DFT results

Q: What does SCAN give for a two-dimensional crystal of indium monotelluride [P-6m2, hexagonal] (2L)?
A: The electron affinity is 4.01 eV.

Task: estimate the MACE-MPA-0 (machine-learned potential) result for InCdMg6 [P4/mmm, tetragonal].
Answer: volume 22.4 Å³ per atom

Q: What does MACE-MPA-0 (machine-learned potential) give for chalcopyrite zinc germanium arsenide?
A: The energy of formation is -0.17 eV per atom.
Experiment gives ZnGeAs2 (I-42d) a formation enthalpy of -73.2 kJ/mol, or -0.19 eV/atom.

Task: estimate the PBEsol result for a neutral Al vacancy in RuCuAl4 [I422] (24-atom cell).
Answer: density of states within about 0.4 eV of the Fermi level 0.468 states/eV per atom

Task: estimate the MEAM (force field) result for B2 nickel monoaluminide.
Answer: volume 11.9 Å³ per atom
In experiments on NiAl (Pm-3m), the volume is 11.96 Å³/atom (diffraction).

Q: What does PBE+D3(BJ) give for CuTeBr [Fddd, orthorhombic]?
A: The lattice constant a is 4.992 Å, the lattice constant b is 22.29 Å, the lattice constant c is 22.63 Å, the density is 5.719 g/cm³, the mean distance to the nearest neighbour is 2.505 Å and the mean spacing of the layers is 5.572 Å.

Q: What does PBEsol give for Ni4GeSi [Pmn21]?
A: The lattice constant a is 3.741 Å, the lattice constant b is 4.996 Å, the lattice constant c is 7.088 Å, the density is 8.410 g/cm³, the mean distance to the nearest neighbour is 2.324 Å and the shortest distance between two atoms is 2.299 Å.

Q: What does r2SCAN give for a two-dimensional crystal of ordered InSe0.5S0.5 [R3m, rhombohedral] (4L) (remark: doubtful)?
A: The electron affinity is 4.45 eV.